ordered In0.5Ga0.5 (space group No. 166) by PBE => volume per atom 23.4 Å3/atom
LiNbO3-type ZnGeO3 (space group R3c) by SevenNet-0 (machine-learned potential) => volume per atom 10.0 Å3/atom
FeCoB2 (space group No. 31), under biaxial strain of +0.75% in the (001) plane by PBE => volume per atom 7.9 Å3/atom
2H-carborundum (space group No. 186), under biaxial strain of +0.5% in the (0001) plane by GFN1-xTB (tight binding) => volume per atom 11.4 Å3/atom; vs lab value: unstrained SiC (P63mc): volume 10.34 Å³/atom (diffraction)
delta-titanium(II) hydride (space group No. 225), P = 1.5 GPa by rev-vdW-DF2 => volume per atom 7.1 Å3/atom; vs lab value: TiH2 (Fm-3m) at ambient pressure: volume 7.25 Å³/atom (diffraction)
ordered CdSe0.25Te0.75 (space group No. 160), P = 2 GPa by PBEsol => volume per atom 31.5 Å3/atom
Y3Fe2In7 (space group No. 166) by PBE => volume per atom 23.2 Å3/atom
ordered CdS0.6Se0.4 (space group No. 160), under biaxial strain of -0.5% in the (11-20) plane by Stillinger-Weber (force field) => volume per atom 25.8 Å3/atom
GaAl2BN4 (space group No. 25), P = 4 GPa by rev-vdW-DF2 => volume per atom 12.1 Å3/atom
L12 TiPd3 by PET-OMat-S (machine-learned potential) => volume per atom 15.1 Å3/atom; vs lab value: volume 13.94 Å³/atom (diffraction)
Co2Ag3Cu11 (space group No. 156), under uniaxial strain of -1.6% in the [0001] direction by MACE-MPA-0 (machine-learned potential) => volume per atom 13.1 Å3/atom
silicon(IV) selenide (space group No. 180) by PBEsol => volume per atom 31.3 Å3/atom; vs lab value: SiSe2 (Ibam): volume 28.28 Å³/atom (diffraction)